DFT results

According to r²SCAN0+SOC, tetragonal Ta4Os2NiPdSn4 (space group I-4) ((001) in-plane biaxial strain of +3%) has a calculated band gap of 1.24 eV.
At the r²SCAN+rVV10 level, tetragonal BaNiPdP4 (space group I-4m2) (-1.5% axial strain along [100] at fixed cross-section) shows a calculated band gap of 0.00 eV.
According to PBEsol+D3, trigonal Ga5InP4Sb2 (space group P3m1) has a calculated band gap of 0.00 eV.
According to GGA-PBEsol, Fe5CoRh2 (space group I4/mmm) (-0.75% biaxial strain in the (001) plane) has a calculated band gap of 0.00 eV.
According to HSE, LiScHf2O6 (space group R3) (on the lattice of LiScPb2O6) has a calculated band gap of 6.33 eV.
At the GGA-PBEsol level, pre-perovskite PbTiO3 (space group I4/m) (-3.6% uniaxial strain along [001]) shows a calculated band gap of 2.44 eV.
According to HSE, Mo2SSe2Te (space group P3m1) has a calculated band gap of 0.89 eV.
At the GGA-PBEsol level, triclinic Pb2Cd2SnSe5 (space group P-1) (P-1 atomic arrangement with 60% mixed pairs) (remark: doubtful: the gap is so narrow that the bands may be crossed or inverted) shows a calculated band gap of 0.08 eV.
At the GGA-PBEsol level, cubic Li6PO5I (space group F-43m) ((001) in-plane biaxial strain of +3%, no out-of-plane cell relaxation) shows a calculated band gap of 4.93 eV.
According to GW (G0W0 from PBEsol), cubic potassium hexachlorotellurate (using the Rb2TeCl6 cell parameters) has a calculated band gap of 4.12 eV.
According to DFT-LDA, orthorhombic ZrNb6C2N5 (space group Imm2) has a calculated band gap of 0.00 eV.
According to HSE06+D3(BJ), orthorhombic C3H20N4O10 (space group Fmm2) (pressurized to 1 GPa) has a calculated band gap of 6.75 eV.
At the HSE06+D3 level, rhombohedral gallium(II) sulfide (GaS) (space group R-3m) (pressurized to 1 GPa) shows a calculated band gap of 2.36 eV. As measured, GaS (3-layer polytype, R-3m) has a band gap of 2.55 eV (film, room-temperature photoluminescence).
According to HSE, Sr2CaMgCl8 (space group Cmmm) (-1% biaxial strain in the (100) plane) has a calculated band gap of 6.20 eV.
According to DD-PBE0, rhombohedral PAt3 (space group R-3) ((0001) in-plane biaxial strain of +1.5%) has a calculated band gap of 1.75 eV.
According to r²SCAN, rhombohedral Ru2Ge3 (space group R-3c) ((10-10) in-plane biaxial strain of +1%) has a calculated band gap of 0.26 eV. In experiments on unstrained Ru2Ge3 (tetragonal (high-temperature), P-4c2), the band gap is 0.34 eV (high-temperature phase, from resistivity, resistivity vs temperature).
According to HSE06+D3(BJ), monoclinic ruthenium tetroxide (RuO4) (space group C2/c) (+1.5% axial strain along [100] at fixed cross-section) has a calculated band gap of 3.52 eV.
According to r²SCAN, hexagonal ZrCu2Si (space group P63/mmc) has a calculated band gap of 0.00 eV.
At the GGA-PBEsol level, orthorhombic MnRu3 (space group Pmmn) ((001) in-plane biaxial strain of -2.4%) shows a calculated band gap of 0.00 eV.
According to GGA-PBEsol, orthorhombic Zr3Ni4Ge2Si2 (space group Immm) ((010) in-plane biaxial strain of +1%) has a calculated band gap of 0.00 eV.
At the B1WC level, GaAlN2 (space group P63mc) shows a calculated band gap of 3.85 eV.
At the r²SCAN+D3(BJ)-ATM+SOC level, tetragonal Cd4Sb2S (space group I4/mmm) shows a calculated band gap of 0.00 eV.
At the r²SCAN level, Ba2Ag2Zn4GaPb (space group C2) shows a calculated band gap of 0.00 eV.
At the HSE level, orthorhombic Mn2HgS2Te (space group Imm2) (remark: not the ground state) shows a calculated band gap of 1.21 eV.